{"formula": "wurtzite CdTe", "measured": "CdTe (wurtzite, P63mc): band gap 1.53 eV (nanostructure, micro-photoluminescence)", "xc": "PBEsol", "theoretical band gap [eV]": 0.66}
{"formula": "GeSi3C4", "sg": "Pmm2", "case": "at 2 GPa", "xc": "GFN1-xTB (tight binding)", "theoretical band gap [eV]": 0.00}